PBEsol predicts that wurtzite InSb has an average nearest-neighbor distance of 2.821 Å, a unit cell dimension a of 4.598 Å, a length of lattice vector c of 7.568 Å and an avg. NN distance at the In site (4 neighbors) of 2.823 Å. Measurements on InSb (P63mc) find a = 4.571, c = 7.522 Å (nanostructure, X-ray diffraction).
PBE predicts that tetragonal LuO4Ta (space group No. 119) has a calculated energy band gap of 2.6 eV.
SevenNet-0 (machine-learned potential) predicts that ZB InP has a Hill-averaged shear modulus G_H of 31.05 GPa, a Young's modulus E in the Hill approximation of 79.12 GPa, a C11 of 94.87 GPa, a C12 of 40.17 GPa, a C44 of 33.79 GPa and a Hill-averaged Poisson ratio of 0.274. When it is measured, the shear modulus is 34.3 GPa (isotropic average of measured elastic constants), the Young's modulus is 86 GPa, the C11 is 101.1 GPa (298 K), the C12 is 57.6 GPa (single crystal, 298 K), the C44 is 46 GPa and the Poisson's ratio is 0.292 (isotropic average of measured elastic constants).
PET-OMat-S (machine-learned potential) predicts that rhombohedral C5Si4Zr (space group No. 160) has a formation enthalpy of -0.1 eV atom⁻¹.
PET-OMat-S (machine-learned potential) predicts that tetragonal CoCuSc2V2 (space group No. 123) has a C44 of 60.07 GPa, a Hill-averaged Poisson ratio of 0.327, an aggregate compressional wave velocity V_P of 5.347 km s⁻¹, a transverse acoustic velocity v_T in polycrystalline form of 2.712 km s⁻¹ and a Debye temperature from elastic constants of 362.3 K.
PET-OMAD-S+D3(BJ) (machine-learned potential) gives rhombohedral BiS3Sb (space group No. 160) a C44 of 32.94 GPa and a Hill-averaged Poisson ratio of 0.281.
PBEsol gives Al4Hf2C5 (space group R-3m) an atomic volume of 12 Å3/atom.
PBEsol gives tetragonal AlIn2P3 (space group No. 119) a lowest zone-center optical phonon frequency (negative if imaginary) of 63.56 1/cm.
PBEsol predicts that monoclinic NaO2V (space group No. 12) has an atomic volume of 10 Å3/atom.
PBEsol gives monoclinic Ge3N8Si2Sn (space group No. 6) a unit cell dimension a of 8.026 Å, a lattice constant b of 3.077 Å, a length of lattice vector c of 8.060 Å, a ρ of 4.837 g/cm³, an average nearest-neighbor distance of 1.798 Å and a lattice angle β of the conventional cell of 119.5 degrees.
PBEsol gives chalcopyrite MgN2Si (remark: without LO-TO splitting) a top zone-centre optical mode of 866 1/cm. In the lab, MgN2Si (wurtzite-derived orthorhombic, Pna21) shows a highest zone-centre phonon of 1026 cm⁻¹ (powder, Raman).
MS2 gives HfTe2 (space group P-3m1) a near-Fermi-level density of states (DOS, window half-width ≈ 0.2 eV) of 0.285 states/eV per atom and an average Fermi velocity of 5.182 10⁵ m/s.
SevenNet-l3i5 (machine-learned potential) predicts that monoclinic CN5Nb2Zr4 (space group No. 6) has a formation enthalpy of -1.4 eV atom⁻¹.
PBE+D3(BJ) predicts that GaS (space group P-6m2) (on the lattice of GaSe) has an average nearest-neighbor distance of 2.410 Å and an avg. NN distance at the S site (3 neighbors) of 2.410 Å.
r2SCAN predicts that hexagonal AsTa (space group No. 189) has a calculated energy band gap of 0.0 eV.
PBE+D3 gives CuPt-ordered GaAs0.5Sb0.5 a lowest zone-center optical phonon frequency (negative if imaginary) of 38.70 1/cm.